NaBr in P63/mmc, started as P-62m by revPBE → volume 30.2 Å³/atom [measured: NaBr (Fm-3m): volume 26.65 Å³/atom (305 K, diffraction)]
orthorhombic Cd3F2Br2Cl2 in Fmmm, No. 69, +2% uniaxial deformation along [010] by r2SCAN → volume 28.9 Å³/atom
AuAlTe2 in P-3m1 by LDA → density of states within about 0.2 eV of the Fermi level 0.351 states/eV per atom, mean Fermi velocity 7.056 10⁵ m/s
rhombohedral LuAlO3 in R32, No. 155, in the ScAlO3 lattice by r2SCAN → theoretical smallest direct gap 5.487 eV
tetragonal HfSn3O8 in P-4m2, No. 115 by GW (G0W0@PBE) → theoretical band gap 2.47 eV
monoclinic Ga5AlP6 in Cm, No. 8, shear strain of +0.75% between the [001] and [010] directions by PBE → mean distance to the nearest neighbour 2.380 Å, shortest distance from Ga to its first shell of neighbours 2.380 Å, longest distance from Ga to its first shell of neighbours 2.389 Å
Cu2Al2S3Se in C2 by PET-OMat-S (machine-learned potential) → formation energy -0.77 eV/atom
NbSe2, nanosheet, +3% uniaxial strain along the shortest lattice vector, other dimensions fixed by PBE → mean distance to the nearest neighbour 2.615 Å, height between the outermost atoms 3.298 Å, shortest distance from Se to its first shell of neighbours 2.615 Å, longest distance from Se to its first shell of neighbours 2.627 Å
SrMgGe in F-43m, on the lattice of CaMgGe by vdW-DF-cx → hole mass (harmonic mean over directions) 0.482 m_e, shear modulus (Hill average) 23.42 GPa, Young's modulus (Hill average) 61.59 GPa, elastic constant C11 110.0 GPa, elastic constant C12 28.11 GPa
Mo2SSe2Te in P3m1 by LDA → hole mass (harmonic mean over directions) 1.006 m_e
rhombohedral MgZnSe2 in R-3m, No. 166 by PET-OMat-S+D3(BJ) (machine-learned potential) → formation energy -0.84 eV/atom
trigonal In2AlN2As in P3m1, No. 156 by PET-OMat-S (machine-learned potential) → formation energy -0.10 eV/atom